DFT results

formula, space group, case, method, remark, result, experimental value
W2NiAl5, P4/mmm, -, MACE-MPA-0 (machine-learned potential), -, min. optical phonon freq. at Γ (imag. as negative) 84.06 1/cm, -
SrCaNi4As4, C2/m, -, DFT (PBEsol), -, average DOS within approximately ±0.2 eV of the Fermi level 0.508 states/eV per atom, -
Mg2Cr2Nb2O9, C2, -, PBE+U, -, cell volume per atom 11.6 Å3/atom, -
zinc-blende CdTe, F-43m, biaxially strained by +2.4% in the (001) plane, PET-OMAD-S (machine-learned potential), -, strain-induced change in total energy 4.659 meV atom⁻¹; mean in-plane normal stress in the tension-positive convention 0.898 GPa, -
hexagonal ZnSe, -, -, GLLB-SC, -, me* 0.12 mₑ, "ZnSe (phase not stated): electron mass 0.16 m_e (4.2 K, photoluminescence)"
Bi2InSbTe6, -, sheet, DFT (r2SCAN), doubtful, hole effective mass (harmonic mean over directions) 1.022 mₑ, -
Ga2InN3, P-3m1, -, DFT (PBEsol), -, ε(0) 90.3, -
Cs2GeSnBr2Cl4, I4/mmm, -, DFT (r2SCAN), -, cell volume per atom 33.4 Å3/atom, -
YSc4N5, R-3m, -, DFT (PBE), doubtful: it includes the strain energy of another functional's geometry, formation energy -1.86 eV/atom, -
Rb2MnS2, Ibam, -, DFT (r2SCAN), not the ground state, cell volume per atom 30.0 Å3/atom, volume 29.44 Å³/atom (diffraction)
pyrite-type PdSe2, -, -, rVV10, -, K0 82 GPa, -
ScAlN2, R-3m, -, AM05, -, hole effective mass (harmonic mean over directions) 0.477 mₑ, -
Na3HF2, C2/m, "uniaxial [100] strain of +1.6%, laterally clamped", HSE06@PBE, -, computed smallest direct gap 5.329 eV, -
In2NP, P3m1, -, DFT (r2SCAN), -, computed energy band gap 0.00 eV, -
ZrTi3O8, C222, -3% uniaxial strain along [001], DFT (PBEsol), doubtful, hole effective mass (harmonic mean over directions) 2.489 mₑ, -
GeSSe, -, nanosheet, HSE06@PBE, -, computed smallest direct gap 1.346 eV, -
Ca2Mg4AsBi3, Cm, -, DFT (PBE), -, cell length a 17.19 Å; b-axis lattice constant 4.686 Å; c lattice constant 8.116 Å; density ρ 5.057 g cm⁻³; mean NN distance 2.902 Å; angle β between the conventional lattice vectors a and c 118.0 deg, -
GeSiN2O, Cc, biaxially strained by +1% in the (100) plane, PBE0@PBE, -, computed smallest direct gap 5.830 eV, -
Cu3ZnSSe3, Pm, -, AM05, doubtful: it includes the strain energy of another functional's geometry, formation energy -0.20 eV/atom, -
FeCo3Si4, R3, -, DFT (PBEsol), -, average DOS within approximately ±0.2 eV of the Fermi level 0.634 states/eV per atom; spin polarization around the Fermi energy -44.43 %; maximum local spin moment 0.370 Bohr magnetons, -
SnCdO2, P4mm, in the unit cell of SnZnO2, r2SCAN+D3(BJ), -, me* 0.33 mₑ, -
PdNi6, R-3, -, MEAM (force field), -, cell volume per atom 11.6 Å3/atom, -
β-Ag2Te, P21/c, +0.8% biaxial strain in the (010) plane, PET-OMat-S (machine-learned potential), -, strain-induced change in total energy 0.793 meV atom⁻¹; mean in-plane normal stress in the tension-positive convention 0.651 GPa, -
AuAlSSe, Pmm2, -, r2SCAN+rVV10, doubtful: it includes the strain energy of another functional's geometry, formation energy -0.37 eV/atom, -
Cu3Au-type PtNi3, -, -, MEAM (force field), without LO-TO splitting, maximum zone-center phonon frequency (no LO-TO splitting) 277 1/cm, -
AgZn, Pm-3m, in the unit cell of MnZn, DFT-LDA, -, average DOS within approximately ±0.2 eV of the Fermi level 0.207 states/eV per atom; average Fermi velocity 14.91 10⁵ m/s, -
MgZnO2, Pm, biaxially strained by -2.25% in the (001) plane, HSE06@PBE, -, computed energy band gap 3.49 eV, Mg0.5Zn0.5O (alloy): band gap 4.5 eV (film)
BaSrTi2O6, P4/mmm, "P4/mmm chemical order, 33% hetero-pairs", DFT (PBEsol), -, cell volume per atom 12.2 Å3/atom, -
LiVF3, R-3, +1% biaxial strain in the (0001) plane, DFT (PBEsol), -, strain along the (0001) plane normal -0.808 %, -
CdZn5S5Se, P3m1, -1% biaxial strain in the (11-20) plane, DFT (PBE), -, computed energy band gap 1.23 eV, -
ScAlBN3, P3m1, in the unit cell of GaAlBN3, hybrid DFT (HSE06), -, computed smallest direct gap 3.443 eV, -
Ge5Si, P-3m1, biaxially strained by -2% in the (0001) plane, DFT (PBEsol), without LO-TO splitting, maximum zone-center phonon frequency (no LO-TO splitting) 402 1/cm, -